{"formula": "HfZr2TiO8", "sg": "I-4", "xc": "rev-vdW-DF2", "calculated widest gap near the Fermi level [eV]": 3.408, "calculated gap between filled and empty levels [eV]": 3.408}
{"formula": "dolomite CaMgC2O6", "sg": "R-3", "case": "neutral Mg vacancy, 40-atom cell", "xc": "DFT (PBEsol)", "calculated widest gap near the Fermi level [eV]": 5.038, "calculated gap between filled and empty levels [eV]": 0.027}
{"formula": "GeSc2SeTe3", "sg": "Imm2", "xc": "r2SCAN meta-GGA", "remark": "doubtful", "calculated widest gap near the Fermi level [eV]": 0.352}
{"formula": "alpha-MgH₂", "case": "neutral Mg vacancy, 48-atom supercell", "xc": "DFT-LDA", "remark": "doubtful: the moment doesn't fit the electron count, so bands are partly filled on this k-mesh", "calculated widest gap near the Fermi level [eV]": 2.978, "calculated gap between filled and empty levels [eV]": 0.000}
{"formula": "Al₄Ga₂As₂PSb₃", "sg": "Pm, #6", "xc": "r2SCAN meta-GGA", "calculated widest gap near the Fermi level [eV]": 0.667, "calculated gap between filled and empty levels [eV]": 0.667}
{"formula": "Al₂InScO₆", "sg": "P3̄m1, #164", "xc": "DFT (PBEsol)", "calculated widest gap near the Fermi level [eV]": 2.941, "calculated gap between filled and empty levels [eV]": 2.941}
{"formula": "P", "case": "Sb substituting for P in a sheet, 1 in 32", "xc": "HSE06@PBE", "calculated widest gap near the Fermi level [eV]": 2.539, "calculated gap between filled and empty levels [eV]": 2.539}
{"formula": "Cd2SSe", "sg": "P3m1", "case": "neutral Cd vacancy (next to 3 S and 1 Se), 32-atom cell", "xc": "DFT (PBEsol)", "calculated widest gap near the Fermi level [eV]": 0.896, "calculated gap between filled and empty levels [eV]": 0.000}
{"formula": "ordered Ga₀.₅Al₁.₅O₃", "sg": "R3, #146", "xc": "r2SCAN meta-GGA", "calculated widest gap near the Fermi level [eV]": 5.947, "calculated gap between filled and empty levels [eV]": 5.947, "lab value": "Ga0.5Al1.5O3 (alloy, R-3c): band gap 7.88 eV (film, XPS energy-loss onset)"}
{"formula": "ordered Ge₀.₅Si₀.₅C", "sg": "P3m1, #156", "case": "neutral C vacancy (next to 1 Ge and 3 Si), 32-atom supercell at -1% (0001) epitaxial strain", "xc": "HSE06 hybrid DFT", "calculated widest gap near the Fermi level [eV]": 0.669, "calculated gap between filled and empty levels [eV]": 0.390}
{"formula": "Na5CoSO2", "sg": "P4/mmm", "xc": "DFT-LDA", "calculated widest gap near the Fermi level [eV]": 0.347, "calculated gap between filled and empty levels [eV]": 0.347}
{"formula": "ordered Mg₀.₂Zn₀.₈S", "sg": "R3m, #160", "xc": "HSE06 hybrid DFT", "calculated widest gap near the Fermi level [eV]": 3.487, "calculated gap between filled and empty levels [eV]": 3.487}
{"formula": "GeSi₅", "sg": "Pm, #6", "case": "Ga-on-Si substitution (site 1 of 10), 2.5% Ga substitution", "xc": "DFT (PBE)", "calculated widest gap near the Fermi level [eV]": 0.400, "calculated gap between filled and empty levels [eV]": 0.000}
{"formula": "Ge2STe", "sg": "Pm", "case": "under +0.8% of biaxial strain in the (001) plane (on the ordered crystal's own axes)", "xc": "DFT-LDA", "calculated widest gap near the Fermi level [eV]": 0.246, "calculated gap between filled and empty levels [eV]": 0.246}
{"formula": "alpha-Ga₂O₃", "sg": "R3̄c, #167", "xc": "TPSS", "calculated widest gap near the Fermi level [eV]": 2.858, "calculated gap between filled and empty levels [eV]": 2.858, "lab value": "band gap 5.1 eV (α, corundum)"}
{"formula": "W₃S₅Se", "case": "2D form", "xc": "GFN1-xTB (tight binding)", "calculated widest gap near the Fermi level [eV]": 2.149, "calculated gap between filled and empty levels [eV]": 2.149}
{"formula": "α-Si3N4", "sg": "P31c", "case": "neutral Si interstitial, 28-atom cell", "xc": "PBE0@PBE", "remark": "doubtful", "calculated widest gap near the Fermi level [eV]": 2.416, "lab value": "undoped Si3N4 (P31c): optical gap 5.6 eV (powder, diffuse reflectance edge)"}
{"formula": "SnCaRb₂Cl₆", "sg": "R3, #146", "xc": "DFT-LDA", "calculated widest gap near the Fermi level [eV]": 3.487, "calculated gap between filled and empty levels [eV]": 3.487}
{"formula": "TlCsClI", "sg": "P4mm, #99", "xc": "r2SCAN meta-GGA", "calculated widest gap near the Fermi level [eV]": 2.915, "calculated gap between filled and empty levels [eV]": 2.915}
{"formula": "PbLi₄Se₂I₂", "sg": "P4/mmm, #123", "case": "Sb-on-Se substitution, 25% Sb substitution", "xc": "r²SCAN+D3(BJ)", "remark": "doubtful", "calculated widest gap near the Fermi level [eV]": 0.724}
{"formula": "In₂Sc₂Y₄SN₇", "sg": "Imm2, #44", "case": "dopants far apart", "xc": "r2SCAN meta-GGA", "remark": "doubtful", "calculated widest gap near the Fermi level [eV]": 0.747}
{"formula": "Al₂GaInO₆", "sg": "Cm, #8", "case": "neutral Al vacancy (6-fold site), 30-atom supercell", "xc": "DFT (PBE)", "calculated widest gap near the Fermi level [eV]": 2.429, "calculated gap between filled and empty levels [eV]": 0.098}
{"formula": "wurtzite AgBr", "case": "Te-on-Br substitution, site fraction 1/24", "xc": "r²SCANh", "calculated widest gap near the Fermi level [eV]": 1.357, "calculated gap between filled and empty levels [eV]": 0.536, "net spin moment of the cell [μB]": 1, "largest spin moment on one atom [μB]": 0.275, "lab value": "undoped AgBr (Fm-3m): band gap 2.5 eV (powder, UV-vis diffuse reflectance)"}
{"formula": "GaMg₆LiO₈", "sg": "P4/mmm, #123", "xc": "DFT (PBE)", "calculated widest gap near the Fermi level [eV]": 2.435, "calculated gap between filled and empty levels [eV]": 2.435}
{"formula": "GeSb2SeTe3", "case": "Sn substituting for Sb (next to 6 Te) in a sheet, 12.5% Sn", "xc": "DFT (PBE)", "calculated widest gap near the Fermi level [eV]": 0.382, "calculated gap between filled and empty levels [eV]": 0.000}
{"formula": "MoO₃-II", "sg": "P2₁/m, #11", "case": "H-on-O substitution (site 2 of 3), site fraction 1/24", "xc": "DFT-LDA", "remark": "doubtful: the moment doesn't fit the electron count, so bands are partly filled on this k-mesh", "calculated widest gap near the Fermi level [eV]": 0.284, "calculated gap between filled and empty levels [eV]": 0.000, "lab value": "undoped MoO3 (Pnma): band gap 2.9 eV (crystalline)"}
{"formula": "AlGaIn₅N₇", "sg": "R3m, #160", "case": "neutral N vacancy (site 4 of 7), 42-atom supercell", "xc": "r2SCAN meta-GGA", "calculated widest gap near the Fermi level [eV]": 0.619, "calculated gap between filled and empty levels [eV]": 0.000}
{"formula": "Sb₂SeTe₂", "case": "neutral Te on the Se site in a sheet, 35-atom supercell", "xc": "HSE06 hybrid DFT", "calculated widest gap near the Fermi level [eV]": 1.260, "calculated gap between filled and empty levels [eV]": 1.260}
{"formula": "AlInScN₃", "sg": "P3̄m1, #164", "xc": "optB88-vdW", "calculated widest gap near the Fermi level [eV]": 1.661, "calculated gap between filled and empty levels [eV]": 1.661}
{"formula": "InGa3Al2N6", "sg": "P3m1", "case": "neutral N interstitial, 36-atom cell", "xc": "DFT (PBE)", "calculated widest gap near the Fermi level [eV]": 0.428, "calculated gap between filled and empty levels [eV]": 0.428}
{"formula": "NaBiSSe", "sg": "R3m", "case": "neutral Na vacancy, 28-atom cell", "xc": "DFT (PBEsol)", "calculated widest gap near the Fermi level [eV]": 1.285, "calculated gap between filled and empty levels [eV]": 0.000}
{"formula": "ordered Ge₀.₅Si₀.₅O₂", "sg": "P2₁, #4", "case": "neutral O vacancy (site 1 of 4), 24-atom supercell", "xc": "DFT (PBEsol)", "calculated widest gap near the Fermi level [eV]": 4.386, "calculated gap between filled and empty levels [eV]": 4.386}